| crystal | space group | method | result | expt. |
|---|---|---|---|---|
| tetragonal BaRu2P2 | I4/mmm | GGA-PBEsol | volume 19.2 Å³/atom | - |
| NaI | P63/mmc | r2SCAN+D4 | formation energy -1.60 eV/atom | NaI (Fm-3m): formation enthalpy = -287.7 kJ/mol (compiled standard enthalpy) |